DFT results

When ClHLi2 [R-3m, rhombohedral] is calculated with HSE06@PBE, the computed direct gap Eg,dir is 5.129 eV.
When Al2TaBiO8 [P2] is calculated with DFT-PBE, the volume is 10.9 Å^3/atom.
We ran DFT-PBE on B2 AlCo and found that its volume is 11.6 Å^3/atom.
When C3Ge4Si4Sn3 [R3m, rhombohedral] (at 6 GPa) is calculated with r²SCAN+rVV10, the computed energy gap is 0.00 eV.
When HfO4Ti [P-4m2, tetragonal] is calculated with GLLB-SC, the computed energy gap is 4.41 eV. Experimentally, HfO4Ti (orthorhombic, Pbcn) has an optical gap of 3.42 eV (film, as deposited, indirect allowed transition, XPS Hf:Ti 0.48:0.52, optical absorption).
When Co2Hf [Fd-3m, cubic] (at 3 GPa) is calculated with DFT (LDA), the lattice parameter a is 6.670 angstrom, the mass density is 13.27 g cm⁻³, the average nearest-neighbor distance is 2.494 angstrom, the shortest center-to-vertex distance in the Hf coordination polyhedron is 2.765 angstrom, the longest Hf–X distance (X = first-shell neighbor) is 2.888 angstrom and the dilatation ΔV/V is -1.232 %. Experimentally, Co2Hf (C15 Cu2Mg type, Fd-3m) at ambient pressure has a = 6.918 Å.
When MoSeTe [P-6m2, hexagonal] is calculated with DFT (LDA), the computed direct gap Eg,dir is 0.692 eV.
When Fe2NiPt [Cmmm, orthorhombic] (-3% biaxial strain in the (010) plane, other dimensions held) is calculated with DFT-PBE, the computed energy gap is 0.00 eV.
We ran DFT-PBEsol on MgIr2O4 [Fd-3m] (+2% biaxial strain in the (001) plane) and found that its lowest zone-center optical phonon frequency (negative if imaginary) is 125.6 cm-1.
When PbSb2O6-type CaO6Sb2 [P-31m, trigonal] (+1.6% biaxial strain in the (10-10) plane) is calculated with CHGNet 0.3.0 (machine-learned potential), the volume is 14.1 Å^3/atom. In experiments on unstrained CaO6Sb2 (P-31m), the volume is 13.27 Å³/atom (294 K, diffraction).
When B1 HfN is calculated with TPSS, the volume is 11.6 Å^3/atom. As measured, it has a volume of 11.53 Å³/atom (diffraction).
We ran SevenNet-l3i5+D3(BJ) (machine-learned potential) on AlCu2InTe4 [I-4, tetragonal] (remark: without LO-TO splitting) and found that its top zone-centre optical mode is 303 cm-1.